Calculated properties

rock-salt caesium iodide, biaxial ε∥ = -3%, (001) plane; DFT (PBEsol); mean atomic volume 52.9 Å³ per atom; vs lab value: unstrained CsI (Pm-3m): volume = 47.62 Å³/atom (diffraction)